First-principles data

PBEsol run on Mo3NbTa2 (P4/mmm) finished: resistivity–mean free path product in the basal plane = 6.612 10⁻¹⁶ Ω m², c-axis resistivity–mean free path product = 7.404 10⁻¹⁶ Ω m², Poisson's ratio (Voigt–Reuss–Hill average) = 0.334, longitudinal wave velocity of the polycrystalline aggregate = 5.373 km/s, speed of sound (shear waves, polycrystal) = 2.681 km/s, Debye temperature (elastic) = 353.2 K
HISS run on BiZn2SbO6 (R-3) finished: calculated energy gap = 4.16 eV
PBEsol run on In2Ga3P4Sb (Cm) finished: formation energy from the elements = -0.24 eV/atom
r2SCAN run on CdTi5 (P2/m) finished: density of states within about 0.4 eV of the Fermi energy = 1.242 states/eV per atom, ω_max(Γ) of the simulation cell = 267.3 cm-1
PBEsol run on Be2PN3 (Cmc2_1) finished: compression modulus = 226 GPa
optB88-vdW run on TiSe2Cl2 (P-1) (remark: doubtful: it includes the strain energy of another functional's geometry) finished: formation energy from the elements = -1.23 eV/atom
HSE06 run on AgNaC2 (P4/mmm) finished: formation energy from the elements = 0.39 eV/atom
HSE12 run on Co4NbTa3Ge4 (P-43m), uniaxial [110] strain of +1% finished: V/N = 15.0 A^3/atom
EAM (force field) run on Ti2W (I4/mmm), -1.5% biaxial strain in the (001) plane (remark: doubtful: it relaxed to a cell whose proportions differ from the given one's by over 8%) finished: E(ε) − E(0) = 2.707 meV/atom, average in-plane stress (σxx + σyy)/2 (tensile > 0) = -1.397 GPa
PBEsol run on Cd2SrS3 (Immm) (remark: doubtful) finished: mean electronic dielectric constant ε∞ = 7.695, direction-averaged n(0) = 2.774
LDA run on AlP (P42/mnm) finished: V/N = 21.0 A^3/atom
HSE06 run on Co2RhAl (P4/mmm) finished: lowest ω_opt(Γ) (< 0 if imaginary) = 168.0 cm-1
LDA+U run on Co2P2SeS (P21) finished: mean electronic dielectric constant ε∞ = 19.06, direction-averaged n(0) = 4.366
r2SCAN run on Hf2N2Se (Immm) (remark: without LO-TO splitting) finished: highest Γ-point phonon frequency = 684 cm-1
MS2 run on Hf4C3N (Pm-3m) finished: formation energy from the elements = -1.27 eV/atom
HISS run on CsClF6 (R-3m), uniaxial [11-20] strain of -2% finished: calculated energy gap = 5.18 eV
vdW-DF3-opt2 run on InAuZr (F-43m), -1.5% isotropic strain within the (111) plane finished: E(ε) − E(0) = 6.962 meV/atom, average in-plane stress (σxx + σyy)/2 (tensile > 0) = -3.300 GPa
HSE06+D3 run on Hf3Se5Te (R3) finished: calculated energy gap = 0.87 eV
PET-OMat-S (machine-learned potential) run on KAgC2 (P4/mmm), -1.5% biaxial strain in the (110) plane (remark: without LO-TO splitting) finished: highest Γ-point phonon frequency = 2007 cm-1 [experiment: unstrained KAgC2 (P4/mmm): highest zone-centre phonon = 1963 cm⁻¹ (Raman)]
MS-PBEl run on Al4GaAs4Sb (I-4m2) finished: V/N = 24.6 A^3/atom
PBEsol run on Mg2Zn2S3Se (P3m1) (remark: without LO-TO splitting) finished: highest Γ-point phonon frequency = 382 cm-1
SevenNet-l3i5 (machine-learned potential) run on Zn3HgOTe3 (R3m) (remark: without LO-TO splitting) finished: highest Γ-point phonon frequency = 490 cm-1
evGW0@r²SCAN run on Zn2HgCdSe4 (P-42m) finished: calculated direct gap Eg,dir = 1.253 eV
r2SCAN run on Cu2Pt4Sc2B (I4/mmm) finished: formation energy from the elements = -0.77 eV/atom
GW (G0W0 from r²SCAN) run on TiSn3S6Se2 (R-3m) finished: calculated energy gap = 1.14 eV
PBEsol run on Au2YGe2 (I4/mmm), pressure: 6 GPa finished: V/N = 18.4 A^3/atom
PET-OMAD-S (machine-learned potential) run on Hg4Mg2Se3S3 (P1) finished: compression modulus = 53 GPa
PBEsol run on LiScO2 (P6_3/mmc) finished: lowest ω_opt(Γ) (< 0 if imaginary) = -121.4 cm-1, mean electronic dielectric constant ε∞ = 3.769, direction-averaged n(0) = 1.941, optical anisotropy Δn (ne − no) = -0.296
optB86b-vdW run on Zn3AgRh2 (Cmmm) finished: formation energy from the elements = -0.32 eV/atom
r2SCAN run on AlGaNi (F-43m) finished: V/N = 14.8 A^3/atom
BLYP run on RhAgCs2F6 (Fm-3m) finished: V/N = 18.9 A^3/atom
PBEsol run on GaTaZr (Imma) finished: density of states within about 0.2 eV of the Fermi energy = 0.765 states/eV per atom, VRH shear modulus G = 78.73 GPa, Hill Young's modulus EH = 200.4 GPa, ħω_p (directional average) = 3.589 eV, (ρλ)_avg over directions = 13.89 10⁻¹⁶ Ω m², Poisson's ratio (Voigt–Reuss–Hill average) = 0.273